Computed values

compound & space group & case & theory & remark & result & lab value \\
\hline
GeSi$_{11}$ & P3m1, #156 & neutral native Ge interstitial, 36-atom cell, Si-rich & MACE-MPA-0 (machine-learned potential) & - & ΔE$_f$ 3.07 eV & - \\
AlScN$_2$ & - & (11-20) film, about 8 Å thick ({110} on the underlying cubic axes) & LAK & - & electron affinity χ 2.67 eV & - \\
orthorhombic GeS & Pnma, #62 & sheet, 3 layers & DFT (LDA) & - & calculated VBM–CBM gap 0.94 eV & GeS (Pnma): band gap 1.6 eV (nanostructure, 60 layers, absorption edge) \\
β-Ge$_3$N$_4$ & P6$_3$/m, #176 & (0001) face, 7.8 Å film & PBEsol+D3(BJ) & - & VBM depth below vacuum 5.78 eV & - \\
Si & Ia-3 & - & DFT-PBEsol & - & calculated energy gap between occupied and unoccupied states 0.000 eV & - \\
chalcopyrite ZnSiP$_2$ & - & (110) face, 7.6 Å film & DFT (LDA) & doubtful: it includes the strain energy of another functional's geometry & surface energy σ 1.08 J m⁻² & - \\
Hf & Cmcm & under +0.75% of biaxial strain in the (10-10) plane & vdW-DF-cx & - & DOS near E$_F$ (about ±0.4 eV) 0.885 states/eV per atom & - \\
cubic SnP & - & Si on the P site, 1 in 16 & DFT-PBEsol & - & ΔE$_{sub}$ 0.67 eV & - \\
GaBa$_3$N$_3$ & - & (0001) film, about 8 Å thick (on the ordered crystal's own axes), with In for the outermost Ga & PW91 & - & electron affinity χ 2.40 eV & - \\
FeLaSi & P4/nmm, #129 & (100) face, 12.1 Å film & revPBE & doubtful & workfunction 3.04 eV & FeLaSi (P4/nmm): work function 3.2 eV (powder) \\
TiHf$_3$CN$_3$ & Cm, #8 & - & DFT-PBE & - & DOS near E$_F$ (about ±0.4 eV) 0.302 states/eV per atom & - \\
alpha-PtO2 & P-3m1 & sheet, 4 layers & LDA (VWN) & - & reciprocal of the direction-averaged inverse hole effective mass 1.957 m_e & - \\
Al$_3$Ag & Cmmm, #65 & neutral Al antisite on the Ag site, 32-atom cell & DFT-PBEsol & - & average displacement of first-nearest-neighbor atoms away from the defect site -0.003 angstrom; displacement d$_{max}$ of the most displaced host atom 0.067 angstrom & - \\
HgZnLa$_2$ & Fm$\bar{3}$m, #225 & - & DFT-PBE & - & DOS near E$_F$ (about ±0.4 eV) 1.075 states/eV per atom; polarization-averaged intraband plasma energy 4.208 eV; ⟨ρλ⟩ (orientational average) 12.63 10⁻¹⁶ Ω m²; energy of mixing ΔE$_{mix}$ (reference states: LaZn and LaHg, both in space group Pm$\bar{3}$m) 15.48 meV/atom & - \\
CdGeO$_3$ & R$\bar{3}$c, #167 & (11$\bar{2}$0) face, 10.6 Å film & DFT (r2SCAN) & doubtful: the cells may differ in a second way, such as a distortion that only some of them made, so their differences needn't come from the stated change & VBM depth below vacuum 6.39 eV & - \\
Cd$_3$SeTe$_2$ & P3m1, #156 & neutral Cd vacancy defect (next to 4 Te), 24-atom cell, from the pure elements & PET-OMat-S+D3(BJ) (machine-learned potential) & - & ΔE$_f$ 2.28 eV & - \\